[r²SCAN+rVV10] orthorhombic Pt5Pb (Cmmm), lattice fixed to that of Pt5Ga: density of states within about 0.2 eV of the Fermi energy = 0.801 states/eV per atom
[DFT-r2SCAN] ZrNi2P2 (I4/mmm): density of states within about 0.2 eV of the Fermi energy = 0.337 states/eV per atom
[DFT-HSE06] RbCu2VS4 (Ama2): calculated Eg = 2.19 eV [observed: band gap = 1.45 eV (optical measurement)]
[DFT-HSE06] orthorhombic HfZr3O8 (C222): calculated lowest direct band-gap energy E_dir = 5.693 eV
[optB88-vdW] orthorhombic GaAl4As4Sb (Imm2) (remark: doubtful: it includes the strain energy of another functional's geometry): ΔEf = -0.44 eV per atom
[DFT (LDA)] tetragonal AgCuIn (I4mm): atomic volume = 16.0 Å^3/atom
[PET-MAD-S 1.6 (machine-learned potential)] GeO (Fm-3m): atomic volume = 13.4 Å^3/atom
[WC] monoclinic Mn3PdPt2Ni6 (C2/m): total magnetic moment per atom = 1.20 μB per atom
[DFT-r2SCAN] cubic Mn2CoAl (F-43m), under +3% shear between [110] and [001] (remark: without LO-TO splitting): highest-frequency Γ mode without LO–TO splitting = 353 cm⁻¹
[DFT-HSE06] tetragonal Hf2CuGe (P4/mmm): density of states within about 0.2 eV of the Fermi energy = 0.582 states/eV per atom, average band velocity magnitude at EF = 3.843 10⁵ m/s
[DFT-HSE06] tetragonal Ti4ZrN4 (I4/m), biaxially strained by -3% in the (001) plane: atomic volume = 10.5 Å^3/atom
[DFT-HSE06] rhombohedral MgTaN2 (R-3m): second-order elastic constant C13 = 102.8 GPa, second-order elastic constant C33 = 456.7 GPa, second-order elastic constant C44 = 132.9 GPa, Hill-averaged Poisson ratio = 0.216, isotropic aggregate VP = 7.025 km/s, isotropic aggregate VS = 4.226 km/s
[DFT (LDA)] orthorhombic ZnPSe (Pmn21) (remark: doubtful: it includes the strain energy of another functional's geometry): ΔEf = -0.10 eV per atom
[r²SCAN+D3(BJ)] monoclinic In2TeSe (Cm), under uniaxial strain of +3% in the [010] direction (remark: without LO-TO splitting): highest-frequency Γ mode without LO–TO splitting = 205 cm⁻¹
[MACE-MPA-0+D3(BJ) (machine-learned potential)] orthorhombic LiC2N3 (Cmcm): atomic volume = 11.8 Å^3/atom
[SevenNet-0 (machine-learned potential)] tetragonal ScKF4 (P4/mmm) (remark: without LO-TO splitting): highest-frequency Γ mode without LO–TO splitting = 440 cm⁻¹
[BLYP] cubic K2TiRuC6 (Fm-3m), lattice fixed to that of K2TiRuO6: density of states within about 0.2 eV of the Fermi energy = 0.463 states/eV per atom
[DFT-r2SCAN] monoclinic Ga2AsP (Cm): density ρ = 4.747 g/cm³, mean nearest-neighbour distance = 2.385 angstrom, cell parameter a = 14.59 angstrom, b = 3.917 angstrom, cell parameter along the c axis = 6.784 angstrom, conventional unit cell angle β = 117.7 deg
[DFT (LDA)] Pb2CdI6 (P-31m), -1.5% biaxial strain in the (0001) plane (remark: without LO-TO splitting): highest-frequency Γ mode without LO–TO splitting = 132 cm⁻¹
[DFT-PBEsol] tetragonal HfO2, under uniaxial strain of +1% in the [110] direction: n_avg (long-wavelength limit, mean over directions) = 2.277 [observed: unstrained HfO2 (phase not stated): refractive index = 2.122 (at 589 nm)]
[vdW-DF-C09] trigonal CaLaIr (P3m1), lattice fixed to that of SrLaIr: density of states within about 0.2 eV of the Fermi energy = 0.408 states/eV per atom, average band velocity magnitude at EF = 3.125 10⁵ m/s
[DFT-HSE06] SrNiGeN (P4/nmm): calculated Eg = 0.00 eV
[DFT-HSE06] orthorhombic Mo2N (Pnnm): density of states within about 0.2 eV of the Fermi energy = 0.510 states/eV per atom
[DFT-PBEsol] tetragonal CsLiO (P4/nmm): ΔEf = -1.47 eV per atom